Simulation summary

Within WC, ordered Si₂.₅Ge₀.₅C₂ (space group Imm2) (uniaxial strain ∥ [010]: -3%) is found to have a calculated E_g of 0.0 eV.
Within HSE06@PBE, Hf₃S₄Se₂ (space group P3̄m1) (33% unlike-species pairs, P3̄m1 ordering) is found to have a calculated E_g of 1.3 eV.
In experiments on unstrained PbTe (NaCl type, Fm-3m), the band gap is 0.29 eV (at L). rocksalt lead telluride (uniaxial strain ∥ [001]: -1%) was studied in HSE06@PBE, where its calculated E_g equals 1.1 eV.
Within r2SCAN, ZnSc₂Si (space group P4/mmm) is found to have a calculated E_g of 0.0 eV.
RuPt₅Ge₂Si (space group Pm) (ε_biax = -1% in the (100) plane) was studied in RPBE, where its calculated E_g equals 0.0 eV.
VScCa₂O₆ (space group I4/m) (ε_biax = -1% in the (001) plane) was studied in PBE, where its calculated E_g equals 1.6 eV.
Experimentally, unstrained InTe (tetragonal TlSe-type, I4/mcm) has a band gap of 0.4 eV (77 K, scanning tunnelling spectroscopy). Within PBE+D3(BJ), InTe (indium monotelluride) (space group P6̄m2) (biaxially strained by +1.5% in the (0001) plane, cell otherwise fixed) is found to have a calculated E_g of 0.0 eV.
Within rSCAN, PtZrGe₂ (space group Pmn2₁) (ε_biax = +3.6% in the (010) plane) is found to have a calculated E_g of 0.0 eV.